Computed values

delafossite CuGaO₂ (R-3m, #166), at 10 GPa / LDA / volume: 10.3 Å³/atom [lab value: CuGaO2 (R-3m) at ambient pressure: volume = 11.32 Å³/atom (diffraction)]
CdSe (Fm-3m) / r2SCAN / volume: 23.0 Å³/atom [lab value: CdSe (P63mc): volume = 28.05 Å³/atom (diffraction)]